{"compound": "Ag7C32AsN24", "space_group": "Cm, monoclinic", "system": "nonmagnetic calculation", "method": "r2SCAN+D4", "volume per atom [A^3/atom]": 15}
{"compound": "Fe2Sb", "space_group": "P4/nmm, tetragonal", "method": "DFT (r2SCAN)", "volume per atom [A^3/atom]": 16}
{"compound": "ScTi2Ru3", "space_group": "Cmmm, orthorhombic", "method": "DFT (r2SCAN)", "volume per atom [A^3/atom]": 15}
{"compound": "Mg3VS4", "space_group": "R-3m, rhombohedral", "method": "r2SCAN+rVV10", "volume per atom [A^3/atom]": 17}
{"compound": "Ba3In2As4", "space_group": "C2/c, monoclinic", "method": "r2SCAN+rVV10", "volume per atom [A^3/atom]": 32}
{"compound": "CoTaTe2", "space_group": "P21/c", "lab value": "volume 22.21 Å³/atom (298 K, diffraction)", "method": "r2SCAN+rVV10", "volume per atom [A^3/atom]": 23}
{"compound": "BiAl(BO3)2", "space_group": "C2", "method": "r2SCAN+rVV10", "volume per atom [A^3/atom]": 12}
{"compound": "BaMg30B42", "space_group": "P3, trigonal", "method": "DFT (r2SCAN)", "volume per atom [A^3/atom]": 12}